At the DFT-PBE level, Cd8Se4TeS3 (No. 160) shows a volume of 29 Å³/atom. At the PBE+D3(BJ) level, MoSnS4 (No. 12) shows a volume of 20 Å³/atom. According to SevenNet-0 (machine-learned potential), Au2O3 (No. 43) has a volume of 14 Å³/atom. Measurements on it find a volume of 12.95 Å³/atom (diffraction). At the DFT-PBE level, TiZrGe2 (No. 38) shows a volume of 18 Å³/atom. At the DFT-PBE level, CoNiF4 (Cmmm) shows a volume of 12 Å³/atom. According to MACE-MPA-0 (machine-learned potential), TiHfO4 (No. 11) has a volume of 12 Å³/atom. According to DFT-PBE, In2PAs (No. 115) has a volume of 28 Å³/atom. At the PBE+D3(BJ) level, β-InSe shows a volume of 30 Å³/atom. According to MACE-MPA-0 (machine-learned potential), TiHfSrBaO6 (No. 25) has a volume of 14 Å³/atom. According to WC, Na4K4AsPCl2 (No. 6) has a volume of 29 Å³/atom. At the DFT-r2SCAN level, LaGeSn (No. 119) shows a volume of 27 Å³/atom. At the DFT-PBEsol level, NiCo2Si6 (No. 164) shows a volume of 13 Å³/atom.